Simulation summary

formula	symmetry	system	expt.	method	remark	result
Nb2W2O11	R-3m	-	-	rVV10	doubtful	hole mass (harmonic mean over directions) 2.612 m_e
wurtzite indium phosphide	P6_3mc	-4.5% (10-10) biaxial strain	InP (P63mc): band gap = 1.42 eV (nanostructure, 300 K, photoluminescence)	TASK	-	calculated band gap 1.41 eV
Mg4IrPtSi2	P-6m2	-	-	SCAN+rVV10	-	volume 16.3 Å³/atom
SrCa3Te2S2	Cmmm	+1.5% equibiaxial strain in (001), other strain components zero	-	DFT (PBEsol)	without LO-TO splitting	top optical phonon 255 cm-1
ScZn2Ga	P4/mmm	-	-	OFR2	-	density of states within about 0.2 eV of the Fermi level 0.544 states/eV per atom; mean Fermi velocity 6.022 10⁵ m/s
LiMg3Ge8	R-3m	-	-	AM05	-	density of states within about 0.4 eV of the Fermi level 0.193 states/eV per atom
HfNiSi4	R-3m	using the TiNiSi4 cell parameters	-	DFT (PBEsol)	-	phonon-limited resistivity at 300 K 28.3 μΩ cm
Ti4GaB2S	P-6m2	-	-	DFT (PBEsol)	-	bulk modulus 138 GPa
InGa5P6	P31m	using the InGa5As6 cell parameters	-	HSE06 hybrid DFT	-	calculated smallest direct gap 1.505 eV
Sn7Ge6Pb2Si	Pm	-	-	DFT-LDA	-	density of states within about 0.4 eV of the Fermi level 0.081 states/eV per atom; energy of mixing from Sn7Ge6Si3 and Sn7Ge6Pb3 in the Pm structure 8.903 meV/atom
Pd8SiGe3	I4mm	-	-	HISS	-	density of states within about 0.4 eV of the Fermi level 0.136 states/eV per atom; energy of mixing from Pd2Si and Pd2Ge in the P4/nmm structure 2.661 meV/atom
LiBa2NbO6	Fm-3m	-	-	MACE-MPA-0 (machine-learned potential)	-	shear modulus (Hill average) 28.14 GPa; Young's modulus (Hill average) 75.37 GPa; elastic constant C11 106.3 GPa; elastic constant C12 64.20 GPa; elastic constant C44 34.18 GPa; Poisson's ratio (Hill average) 0.339
RuRh	Pmmn	-	-	HISS	-	volume 13.2 Å³/atom
TiMoPtCu	Pmmm	-	-	SCAN+rVV10	-	volume 14.1 Å³/atom
niobium carbide (NbC)	P-62m	-	NbC (Fm-3m): volume = 11.16 Å³/atom (diffraction)	TM	-	volume 12.0 Å³/atom
ordered PdSe0.5S1.5	P-3m1	-	-	r2SCAN+rVV10	doubtful: it includes the strain energy of another functional's geometry	energy of formation -0.32 eV/atom